DFT results

cubic LiZrPtGa (No. 216), (001) biaxial strain, ε_∥ = +4.5%, ε_⊥ = 0 by DFT (PBEsol) => strain-induced change in total energy 53.16 meV/atom, mean in-plane stress σ_∥ (positive = tensile) 11.16 GPa
rhombohedral Co5Al2 (No. 166) by SevenNet-0 (machine-learned potential) => G_H 54.51 GPa, Young's modulus E in the Hill approximation 150.9 GPa, C11 370.1 GPa, C12 160.9 GPa, C13 117.1 GPa, C33 428.4 GPa
rhombohedral InScAl3N5 (No. 160), +1.2% strain applied along the [0001] axis by HSE06 hybrid DFT => calculated band gap E_g 2.6 eV
rhombohedral Ti6NbMoC4 (No. 160) by r2SCAN meta-GGA => formation energy from the elements -0.7 eV atom⁻¹
Ga4AlAsSb4 (R3m) by SOGGA (remark: doubtful: it includes the strain energy of another functional's geometry) => formation energy from the elements -0.1 eV atom⁻¹
monoclinic Be2Sn2P3Sb (No. 5) by PBEsol+D3(BJ) (remark: doubtful: it includes the strain energy of another functional's geometry) => formation energy from the elements -0.1 eV atom⁻¹
tetragonal AuB (No. 129) by HSEsol => calculated band gap E_g 0.0 eV
PtRh2Cd (Cmmm) by r2SCAN meta-GGA => density ρ 13.97 g/cc, average nearest-neighbor distance 2.775 angstrom, unit-cell parameter a 5.646 angstrom, lattice parameter b 7.772 angstrom, unit-cell edge length c 2.780 angstrom, mean distance between the cadmium site and the 12 closest atoms 2.784 angstrom
CdNS3 (R-3) by vdW-DF-cx => average DOS within approximately ±0.4 eV of the Fermi level 0.168 states/eV per atom
wurtzite BP (P63mc), -3.6% uniaxial strain along [0001] by DFT (PBEsol) => total (electronic + ionic) dielectric constant 9 [experiment: unstrained BP (F-43m): static permittivity 11]
LiHfIrGe (F-43m) by HLE17 => calculated band gap E_g 1.1 eV
monoclinic MgCdHgZnSe4 (No. 6) by HLE16 (remark: doubtful) => direction-averaged hole mass m_h (harmonic mean) 0.472 m₀
LiNbO3-type zinc metastannate, +1.5% strain applied along the [0001] axis by PBEsol+D3(BJ) => calculated direct gap E_g,dir 1.227 eV [experiment: unstrained ZnSnO3 (R3c): band gap 3.4 eV]
rhombohedral CdAlAsSe (No. 160) by DFT (PBEsol) => lowest zone-center optical phonon frequency (negative if imaginary) 48.28 1/cm
rhombohedral Na2LiAg3C6 (No. 155) by HSE06 hybrid DFT => V/N 20 Å^3/atom
hexagonal ScCu2 (No. 191) by rSCAN => average DOS within approximately ±0.2 eV of the Fermi level 0.648 states/eV per atom, mean magnitude of the group velocity on the Fermi surface 4.676 10⁵ m/s